First-principles data

When Ir2MoSi2Zr in #26 (P = 4 GPa) is calculated with r2SCAN meta-GGA, the unit-cell edge length a is 3.831 Å, the lattice parameter b is 7.244 Å, the cell parameter along the c axis is 6.406 Å, the crystal density is 11.72 g cm⁻³, the mean distance to the closest neighbouring atom is 2.472 Å and the distance from zirconium to the closest atom in its first coordination shell is 2.715 Å.
When GeSi11 in #156 is calculated with r2SCAN meta-GGA, the ΔE_f is 0.02 eV/atom.
When Pt in Fm-3m is calculated with DFT-LDA, the V/N is 14.7 Å³ per atom. Experiment gives it a volume of 15.08 Å³/atom (diffraction).
We ran GGA-PBEsol on CdZrF6 in R-3m and found that its unit-cell edge length a is 3.808 Å, its cell parameter along the c axis is 18.87 Å, its crystal density is 6.676 g cm⁻³ and its mean distance to the closest neighbouring atom is 2.189 Å.